DFT results

* fluorite-type strontium dichloride, +1% (001) biaxial strain: DFT (LDA) V/N 26.8 A^3/atom; vs expt.: unstrained SrCl2 (Fm-3m): volume = 28.23 Å³/atom (diffraction)
* beryllium telluride in F-43m, pressurized to 4 GPa: PET-OMAD-S (machine-learned potential) isotropic shear modulus μ (Hill approximation) 40.75 GPa, polycrystalline Young's modulus (Hill) 103.3 GPa, elastic stiffness c11 111.3 GPa, elastic stiffness c12 55.65 GPa, elastic stiffness c44 52.59 GPa, ν_VRH 0.268; vs expt.: BeTe (F-43m): C11 = 89 GPa (film, Raman frequencies of folded acoustic phonons)
* caesium chloride in P6_3/mmc: PBE+D3 V/N 54.0 A^3/atom; vs expt.: CsCl (Pm-3m): volume = 34.84 Å³/atom (diffraction)
* Cs2LiBiCl6 in Fm-3m: DFT (r2SCAN) heat of formation -1.85 eV/atom
* KLiS in P4/nmm: DFT (PBEsol) lattice constant a 4.272 Å, cell length c 6.911 Å, ρ 2.057 g/cm³, average nearest-neighbour interatomic distance 2.727 Å, average distance between S and its 4 nearest neighbours 2.502 Å; vs expt.: a = 4.318, c = 6.962 Å (X-ray diffraction)
* TaHfCN in P4/mmm: DFT (PBEsol) ρ(300 K) 15.2 μΩ cm
* platinum, +2.4% (001) biaxial strain: EAM (force field) E_strained − E_unstrained 11.13 meV atom⁻¹, ⟨σ_∥⟩ (tension positive) 4.566 GPa
* Ti3Sb in P6_3/mmc: LDA (VWN) density of states N(E) averaged over approximately E_F ± 0.2 eV 1.433 states/eV per atom
* RbO3I in R3m: DFT (r2SCAN) (remark: doubtful: two programs disagree under PBEsol) ν_VRH 0.240
* TiInN2 in P4/nmm, 2:2 superlattice: DFT (PBE) V/N 11.6 A^3/atom
* AgCuAl in F-43m: DFT (LDA) (remark: without LO-TO splitting) highest optical phonon frequency at Γ 253 cm-1
* In3GaSb4 in P-43m: DFT (LDA) isotropic shear modulus μ (Hill approximation) 24.19 GPa, polycrystalline Young's modulus (Hill) 62.45 GPa, maximum zone-centre phonon frequency ω_max of the modelled cell 201.7 cm-1, excess enthalpy over a mechanical mixture of F-43m GaSb and F-43m InSb 9.491 meV atom⁻¹, ν_VRH 0.291, hardness (Vickers, empirical estimate) 3.653 GPa